disodium acetylide (I4_1/acd) by DFT (r2SCAN) => volume 17.7 A^3/atom [experimental value: volume 18.12 Å³/atom (diffraction)]
CsNaCu6S4 (C2/m) by DFT (r2SCAN) => volume 18.3 A^3/atom
NaBeP (P4/nmm) by LAK => volume 15.5 A^3/atom
PbAl2S4 (Cccm) by r²SCAN+rVV10 => volume 22.9 A^3/atom
K4AuInSn3 (Cc) by DFT (PBE) => volume 37.4 A^3/atom
SrHg(CO3)2 (R-3) by DFT (r2SCAN) => volume 13.3 A^3/atom
TlBr (F-43m) by r²SCAN+rVV10 => volume 49.6 A^3/atom [experimental value: TlBr (Pm-3m): volume 31.52 Å³/atom (diffraction)]
mottramite (lead copper vanadate hydroxide) by DFT (r2SCAN) => volume 11.9 A^3/atom [experimental value: volume 12.01 Å³/atom (diffraction)]